First-principles data

When CdCl2 (R-3m) is measured, the refractive index is 1.714 (at 589 nm, least principal value). At the PBEsol level, CdCl2 (space group Pnnm) shows a lowest zone-centre optic mode frequency (negative when imaginary) of 53.23 cm-1, an average high-frequency dielectric constant of 3.890 and a directionally averaged long-wavelength refractive index of 1.972.

At the PW91 level, ZnSnSe2 (space group P-6m2) shows a calculated direct band gap of 0.687 eV.

According to LDA, InGaAsSb (space group P3m1) (+1.5% shear strain between [0001] and [1-100]) has a calculated band gap of 0.00 eV.

At the LDA level, Sn2SeTe (space group P4/mmm) (pressurized to 1.5 GPa) shows a compression modulus of 60 GPa.

As measured, InAs (F-43m) has a highest zone-centre phonon of 214.8 cm⁻¹. At the BLYP level, InAs (space group P63/mmc) (remark: without LO-TO splitting) shows a maximum zone-center phonon frequency (no LO-TO splitting) of 118 cm-1.

At the LAK level, Pb3Sr (space group Pm-3m) ((001) in-plane biaxial strain of -3%) shows an average in-plane stress (σ_xx + σ_yy)/2 (tensile > 0) of -1.525 GPa.

According to MACE-MPA-0 (machine-learned potential), Cu4RuCo (space group R-3m) has a V/N of 15.1 A^3/atom.

Experiment gives CdS (F-43m) a band gap of 2.4 eV (sphalerite). At the LDA+U level, zinc-blende CdS (space group F-43m) shows a calculated direct band gap of 0.820 eV.

According to PBE, GaScN2 (space group P3m1) (+2% biaxial strain in (11-20), no Poisson relaxation) has a lowest zone-centre optic mode frequency (negative when imaginary) of 142.5 cm-1, an average high-frequency dielectric constant of 6.740 and a directionally averaged long-wavelength refractive index of 2.596.

At the PW91 level, PtCoB (space group Ima2) (in the CoNiB lattice) shows a calculated band gap of 0.00 eV.

According to PBE+D3(BJ), 3R-MoS2 (space group R3m) (+2% uniaxial strain along [0001], other dimensions held) has a calculated band gap of 0.88 eV.

At the r²SCAN+rVV10 level, PtSnS4 (space group P2/m) (in the TiPtS4 lattice) shows a harmonic average of the effective mass of holes over crystal directions of 0.686 m_e.

According to MACE-MPA-0 (machine-learned potential), CuNi4FeS8 (space group F-43m) has a V/N of 15.2 A^3/atom.

According to MACE-MPA-0 (machine-learned potential), Nb2W3C2N3 (space group P-6m2) (+2% biaxial strain in the (0001) plane) has a V/N of 10.7 A^3/atom.

At the PBE level, Ge3N4 (space group Fd-3m) (in the Si3N4 lattice) shows a ν (Hill average) of 0.313, a polycrystalline P-wave velocity of 9.901 km s⁻¹, a S-wave velocity of the polycrystalline material of 5.168 km s⁻¹ and a Debye temperature from elastic constants of 845.6 K.

According to PBE, NbTaLi2O6 (space group R3) has a harmonic average of the effective mass of holes over crystal directions of 2.098 m_e.

According to PBE, anti-CdCl2-type Cs2O (space group R-3m) ((0001) in-plane biaxial strain of -2.4%) has a strain energy of 3.653 meV per atom and an average in-plane stress (σ_xx + σ_yy)/2 (tensile > 0) of -0.676 GPa.

At the PBEsol level, D022 Al3Nb (space group I4/mmm) shows a formation enthalpy of -0.43 eV/atom.

At the PBEsol level, CaCo4O8 (space group R-3m) shows a V/N of 11.2 A^3/atom.

According to PET-MAD-S 1.6 (machine-learned potential), PbInLi2 (space group Fm-3m) ((001) in-plane biaxial strain of +2%) has a V/N of 21.1 A^3/atom.

In experiments on MgS (B1, Fm-3m) at ambient pressure, the refractive index is 2.271 (at 589 nm). In experiments on MgS (rock-salt, Fm-3m) at ambient pressure, the electronic permittivity is 5.11. According to PBEsol, MgS (space group P63mc) (pressurized to 3 GPa) has a lowest zone-centre optic mode frequency (negative when imaginary) of 31.27 cm-1, an average high-frequency dielectric constant of 4.133, a directionally averaged long-wavelength refractive index of 2.033 and an extraordinary minus ordinary refractive index of 0.007.

At the r2SCAN level, cubic K2PtBr6 (space group Fm-3m) (remark: doubtful) shows a harmonic average of the effective mass of holes over crystal directions of 1.105 m_e.

At the WC level, Zn4S3Se (space group P3m1) ((0001) in-plane biaxial strain of +1.5%) shows a strain energy of 3.585 meV per atom and an average in-plane stress (σ_xx + σ_yy)/2 (tensile > 0) of 2.169 GPa.

At the MACE-MPA-0 (machine-learned potential) level, CsAlOS (space group Pmm2) shows a lowest zone-centre optic mode frequency (negative when imaginary) of 37.28 cm-1.

At the optB88-vdW level, Pt6MoNb (space group P-6m2) (-1% [0001] uniaxial strain) shows a V/N of 15.8 A^3/atom.

According to PBE, HfSe2O6 (space group P21/c) (remark: doubtful) has an average electron effective mass of 0.96 m_e.

At the PBE level, ZrBaS3 (space group P63/mmc) shows a formation enthalpy of -1.77 eV/atom.

At the PBE level, Cu2Te (space group Imm2) shows an energy relative to the Fm-3m phase of 6.94 meV per atom.

As measured, unstrained Rb (Im-3m) has a density of 1.53 g/cm³ (at STP). At the PBEsol level, Rb (space group Im-3m) (+3% [001] uniaxial strain) shows a crystallographic density D_x of 1.673 g/cm3, an average distance from each atom to its closest neighbor of 4.796 Å, a minimum distance from Rb to its nearest neighbors of 4.796 Å, a largest Rb–ligand distance in the first coordination shell of 4.796 Å and an avg. transverse strain ε_T of -1.714 %.

At the MACE-MPA-0 (machine-learned potential) level, NiIrHf2 (space group P4/mmm) shows a compression modulus of 160 GPa.

At the PBEsol level, CoSe (space group P63/mmc) (-2.4% [0001] uniaxial strain) shows a lowest zone-centre optic mode frequency (negative when imaginary) of 68.76 cm-1.

At the SevenNet-0 (machine-learned potential) level, TaScO4 (space group Cmc21) (remark: without LO-TO splitting) shows a maximum zone-center phonon frequency (no LO-TO splitting) of 925 cm-1.